DFT results

Crystal; Symmetry; Case; measured; Theory; Remark; Average volume per atom [Å³ per atom]
CoCu2Sb8; P-1, no. 2; -; -; GGA-PBEsol; -; 23.5
stannite-type CuMn2InSe4; -; +0.5% strain applied along the [110] axis; -; r2SCAN meta-GGA; -; 24.7
SnSi3S8; C2; -; -; MACE-MPA-0 (machine-learned potential); -; 24.8
Fe2Mn2Pd3; R3m, no. 160; -; -; r2SCAN meta-GGA; not the ground state; 14.2
Mn2CoNi4; Imm2, no. 44; -; -; GGA-PBEsol; doubtful; 10.5
SrCu4Sn2; I4/mcm, no. 140; (001) biaxial strain, ε = -1.2%; -; GGA-PBEsol; -; 17.8
HfZrNi8As4; Cmmm, no. 65; (100) biaxial strain, ε = -2%; -; MACE-MPA-0 (machine-learned potential); -; 13.3
magnesium titanate; R32, no. 155; ordered R32 structure with 75% unlike-atom pairs; MgTiO3 (R-3): volume 10.25 Å³/atom (diffraction); r2SCAN meta-GGA; -; 10.2